Calculations on CaLaFeO4 in I4mm with HSE06 yield a calculated E_gap of 3.70 eV. Calculations on orthorhombic InAlN2 in No. 33 with HSE06 yield a calculated E_gap of 2.82 eV. When Al0.5In0.5N (alloy, wurtzite, P63mc) is measured, the optical gap is 2.56 eV (film, sputtered on sapphire, degenerate n-type 10^20-10^21 cm-3, Burstein-Moss shifted). With G0W0 with spin-orbit coupling, we obtain for Sb4Se3S3 in Pmc21 a calculated E_gap of 1.47 eV. Measurements on Sb4Se3S3 (alloy, Pnma) find a band gap of 1.33 eV (nanostructure, optical absorption). With r2SCAN, we obtain for CaCu5In in R-3m a calculated E_gap of 0.00 eV. Calculations on triclinic Ba5Ir4VO18 in No. 1 with HSE06 yield a calculated E_gap of 1.33 eV. Calculations on triclinic MnAl31O48 in No. 1 with r2SCAN yield a calculated E_gap of 0.86 eV. With HSE06, we obtain for trigonal Gd2SnI2 in No. 164 a calculated E_gap of 0.22 eV. Calculations on monoclinic CaV3O8 in No. 12 with HSE06 yield a calculated E_gap of 2.45 eV.